Task: estimate the r2SCAN+rVV10 result for ThCoCl (R-3m).
Answer: B_0 43 GPa

Q: What does r2SCAN+rVV10 give for Ga16In15AuSb32 (I-4m2)?
A: The net magnetic moment μ is 0.00 μB per atom.

Task: estimate the r²SCAN result for Sc2MoO6 (P42/mnm) (temperature: 300, carriers: electrons, doping: 19).
Answer: effective polar optical phonon energy 69 meV and longitudinal elastic stiffness given to AMSET 315 GPa

Task: estimate the r²SCAN result for NiAs2O6 (P-31m).
Answer: max. atomic moment 1.71 μ_B, magnetization 0.00 T and energy by which FM order is favored over the best competing order -11 meV per magnetic atom
Measurements on it find an ordered moment of 2.11 μB (for Ni).

Q: What does r2SCAN+rVV10 give for BiGeTe3 (P-31m)?
A: The electron effective mass m* is 0.20 mₑ.

Q: What does r2SCAN, against HSE06's band edges give for interstitial Br in Sn3GeO8 (Immm)?
A: The donor CTL below the CB minimum is 0.67 eV and the deepest defect level measured from the nearest band edge is 1.42 eV.

Q: What does r²SCAN give for a (111)-oriented surface of Hf2Ge (I4/mcm)?
A: The work function φ is 3.89 eV.

Q: What does HSE06 give for NbScLaNaO6 (C2/m)?
A: The theoretical band gap is 4.71 eV.

Q: What does r²SCAN give for TiZrGe (P4/nmm) (non-spin-polarized)?
A: The calculated density is 6.46 g cm⁻³, the cohesion energy is 5.56 eV/atom and the total DOS at the Fermi energy is 0.806 per eV per atom.

Task: estimate the r²SCAN result for a (10-12)-oriented surface of Ti3C2As (P63/mmc).
Answer: specific surface energy 1.89 J/m²

Task: estimate the the study of a defect (r2SCAN, against HSE06's band edges) result for interstitial Cl in Ba6Ge2O (P21/c).
Answer: defect formation energy E_f (E_F at midgap, most favorable chemical potentials) 0.09 eV and interstitial E_f at E_F = E_g/2 (elemental chemical potential) -4.44 eV

Q: What does r²SCAN give for the (101) surface of Fe11Si5 (I4/mmm)?
A: The specific surface energy is 2.02 J/m².

Q: What does r²SCAN give for a (11-20)-oriented surface of Cu4BaAs2 (R-3m)?
A: The work function φ is 3.50 eV.

Task: estimate the G0W0@r2SCAN (with r2SCAN's spin-orbit coupling added) result for In2AgAsS2 (Cc).
Answer: theoretical direct bandgap E_g,dir (G0W0 with SOC) 0.96 eV and theoretical difference between the direct and fundamental band gaps (G0W0+SOC) 0.00 eV

Task: estimate the a hydrogen-like model (on r2SCAN's band mass) result for interstitial Ca in zincblende cadmium selenide (F-43m) (remark: a hydrogen-like estimate).
Answer: donor CTL below the CB minimum 0.02 eV and deepest defect level measured from the nearest band edge 0.06 eV

Q: What does r²SCAN give for the (110) surface of Fe2CoAl4 (I4/mmm) (remark: on the CoAl2 side of (110), nearest to Al and Co)?
A: The r2SCAN activation energy for dissociation of adsorbed NH3 is 0.52 eV, the DFT-r2SCAN energy of side-by-side NH3 dissociation products is -1.17 eV and the E_TS for NH3 dissociation in r2SCAN is -0.115 eV.